Calculated properties

Within PBE0@PBE, a S atom occupying an I lattice site (S_I) in KIF₄ (potassium tetrafluoroiodate) (No. 69) (1 in 4) is found to have a calculated widest gap near the Fermi level of 4.003 eV, a calculated gap between filled and empty levels of 4.003 eV, a net spin moment of the cell of 1 μB and a largest spin moment on one atom of 0.403 μB.
Within WC, Sc₄InN₅ (No. 166) is found to have a calculated widest gap near the Fermi level of 0.425 eV and a calculated gap between filled and empty levels of 0.425 eV.
Ga₂PAs (No. 160) was studied in PBEsol, where its calculated widest gap near the Fermi level equals 0.952 eV and its calculated gap between filled and empty levels equals 0.952 eV. In experiments on Ga2PAs (alloy, F-43m), the band gap is 2.0 eV (300 K).
Within LDA, neutral antisite P on the Ga sublattice (P_Ga) in GaAl₂P₃ (No. 156) (24-atom cell) is found to have a calculated widest gap near the Fermi level of 0.372 eV and a calculated gap between filled and empty levels of 0.000 eV.
A S atom occupying a P lattice site (S_P) (site 1 of 3) in GaAl₅P₃As₃ (No. 156) (1 in 9) was studied in WC, where its calculated widest gap near the Fermi level equals 0.978 eV and its calculated gap between filled and empty levels equals 0.000 eV.
The neutral Ga vacancy (V_Ga) in CuAu-ordered GaAlN₂ (No. 115) (32-atom cell) was studied in HSE06@PBE, where its calculated widest gap near the Fermi level equals 2.112 eV, its calculated gap between filled and empty levels equals 1.039 eV, its net spin moment of the cell equals 3 μB and its largest spin moment on one atom equals 0.224 μB.
HfSiC₂ (No. 156) was studied in PBE0, where its calculated widest gap near the Fermi level equals 2.337 eV and its calculated gap between filled and empty levels equals 2.337 eV.
Within PBEsol, neutral antisite K on the Cs sublattice (K_Cs) in CsKO (No. 216) (48-atom cell) is found to have a calculated widest gap near the Fermi level of 1.944 eV and a calculated gap between filled and empty levels of 1.944 eV.
Neutral antisite Sn on the Si sublattice (Sn_Si) (next to 3 Si and 1 Sn) in SnSi₂ (No. 12) (36-atom cell) was studied in PBE, where its calculated widest gap near the Fermi level equals 0.293 eV and its calculated gap between filled and empty levels equals 0.293 eV.
Within HSE06@PBE, Li2CdSiO4 (C2/m) (under -2.4% of biaxial strain in the (001) plane (on the ordered crystal's own axes)) is found to have a calculated widest gap near the Fermi level of 3.855 eV and a calculated gap between filled and empty levels of 3.855 eV.
Within HSE06, Al₅InN₆ (No. 10) is found to have a calculated widest gap near the Fermi level of 4.778 eV and a calculated gap between filled and empty levels of 4.778 eV.
Within HSE06, neutral antisite K on the Cs sublattice (K_Cs) in CsK₃Cl₄ (No. 221) (32-atom cell) is found to have a calculated widest gap near the Fermi level of 5.830 eV and a calculated gap between filled and empty levels of 5.830 eV.
c-boron phosphide was studied in HSE06, where its calculated widest gap near the Fermi level equals 1.991 eV and its calculated gap between filled and empty levels equals 1.991 eV. As measured, BP (F-43m) has a band gap of 2.0 eV (298 K).
P substituting for O (2-fold site) in BaSr2MgGe2O8 (P-3m1) (1 in 16) was studied in r²SCANh, where its calculated widest gap near the Fermi level equals 2.867 eV, its calculated gap between filled and empty levels equals 0.000 eV, its net spin moment of the cell equals 1 μB and its largest spin moment on one atom equals 0.332 μB.
CdZn₃S₄ (No. 156) was studied in PBE0, where its calculated widest gap near the Fermi level equals 3.498 eV and its calculated gap between filled and empty levels equals 3.498 eV. When Cd0.25Zn0.75S (alloy, P63mc) is measured, the band gap is 3.2 eV (film, optical absorption).
As substituting for Se in wurtzite CdSe (P63mc) (1 in 18) was studied in PBEsol, where its calculated widest gap near the Fermi level equals 0.387 eV and its calculated gap between filled and empty levels equals 0.000 eV. In the lab, undoped CdSe (P63mc) shows a band gap of 1.7 eV (300 K).
A Sb atom occupying a Ge lattice site (Sb_Ge) in argutite (germanium dioxide) (1 in 8) was studied in PBEsol, where its calculated widest gap near the Fermi level equals 0.786 eV and its calculated gap between filled and empty levels equals 0.000 eV. Measurements on undoped GeO2 (rutile, P42/mnm) find a band gap of 4.68 eV.
A neutral Ga vacancy (site 1 of 2) in Ga4AlSb5 (Cm) (30-atom cell) was studied in r²SCAN, where its calculated widest gap near the Fermi level equals 0.458 eV and its calculated gap between filled and empty levels equals 0.000 eV. As measured, Al0.2Ga0.8Sb (alloy, F-43m) has a band gap of 0.94 eV (300 K, cast ingot, p-type 8.6e17 to 2.8e18 cm-3, optical).
The neutral O vacancy (V_O) (site 4 of 4) in BaPbZr₂O₆ (No. 38) (30-atom cell) was studied in HSE06@PBE (remark: doubtful), where its calculated widest gap near the Fermi level equals 2.586 eV.
Within PBE+D3(BJ), a neutral F interstitial (Fᵢ) in SnGeO₄ (No. 65) (24-atom cell) is found to have a calculated widest gap near the Fermi level of 0.900 eV and a calculated gap between filled and empty levels of 0.900 eV.
Na₃CaYSe₄ (No. 215) was studied in PBEsol, where its calculated widest gap near the Fermi level equals 2.406 eV and its calculated gap between filled and empty levels equals 2.406 eV.
HgZnS2 (P3m1) was studied in r²SCAN, where its calculated widest gap near the Fermi level equals 0.647 eV and its calculated gap between filled and empty levels equals 0.647 eV.
Within HSEsol, a Nb atom occupying a Ta lattice site (Nb_Ta) in 6H-Ba₄Ta₂O₉ (No. 176) (1 in 4) is found to have a calculated widest gap near the Fermi level of 5.446 eV and a calculated gap between filled and empty levels of 5.446 eV.
4H-zinc sulfide (No. 186) (under -1.5% of biaxial strain in the (0001) plane) was studied in HSE06@PBE, where its calculated widest gap near the Fermi level equals 3.471 eV and its calculated gap between filled and empty levels equals 3.471 eV. In the lab, unstrained ZnS (4H, P63mc) shows a band gap of 3.85 eV.
Within r²SCAN, the neutral O vacancy (V_O) (next to 2 Si) in TiSi₂O₆ (No. 21) (36-atom cell) is found to have a calculated widest gap near the Fermi level of 3.981 eV and a calculated gap between filled and empty levels of 3.981 eV.
Al substituting for Ti in TiGeO4 (Pnc2) (1 in 4) was studied in RPBE, where its calculated widest gap near the Fermi level equals 2.382 eV and its calculated gap between filled and empty levels equals 0.000 eV.
Within PBE, In substituting for Ge in Ge3Si3N8 (R3) (1 in 6) (remark: doubtful) is found to have a calculated widest gap near the Fermi level of 2.452 eV.
Sb substituting for S (site 2 of 2) in MoSeS (P-3m1) (1 in 12) was studied in rev-vdW-DF2, where its calculated widest gap near the Fermi level equals 0.200 eV and its calculated gap between filled and empty levels equals 0.000 eV. Experiment gives MoSeS (P3m1) an optical gap of 1.68 eV (film, 1 layer, photoluminescence).
GaAlO₃ (No. 155) was studied in HSE06@PBE, where its calculated widest gap near the Fermi level equals 5.981 eV and its calculated gap between filled and empty levels equals 5.981 eV. In experiments on GaAlO3 (alloy, R-3c), the band gap is 6.45 eV (film, XPS energy-loss onset).
Within PBEsol, a neutral C vacancy in otavite (CdCO3) (R-3c) (30-atom cell) is found to have a calculated widest gap near the Fermi level of 1.525 eV and a calculated gap between filled and empty levels of 1.525 eV.
A freestanding sheet of ScBi₂SbTe₆ was studied in HSEsol, where its calculated widest gap near the Fermi level equals 1.384 eV and its calculated gap between filled and empty levels equals 1.384 eV.
epsilon-gallium selenide (under -0.75% of biaxial strain in the (0001) plane) was studied in PBE+D4, where its calculated widest gap near the Fermi level equals 0.915 eV and its calculated gap between filled and empty levels equals 0.915 eV. In the lab, unstrained GaSe (P-6m2) shows a band gap of 2.0 eV (300 K).